{"formula": "trigonal KPrCd2S4", "sg": "No. 164", "xc": "r2SCAN", "volume [Å³ per atom]": 26.9}
{"formula": "trigonal AgScP2Se6", "sg": "No. 163", "xc": "r²SCAN+rVV10", "volume [Å³ per atom]": 24.3}
{"formula": "triclinic tantalum trisulfide", "sg": "No. 2", "xc": "vdW-DF3-opt2", "volume [Å³ per atom]": 18.7, "experiment": "TaS3 (P21/m): volume = 18.56 Å³/atom (diffraction)"}
{"formula": "orthorhombic FeNi2", "sg": "No. 62", "xc": "r2SCAN", "volume [Å³ per atom]": 11.0}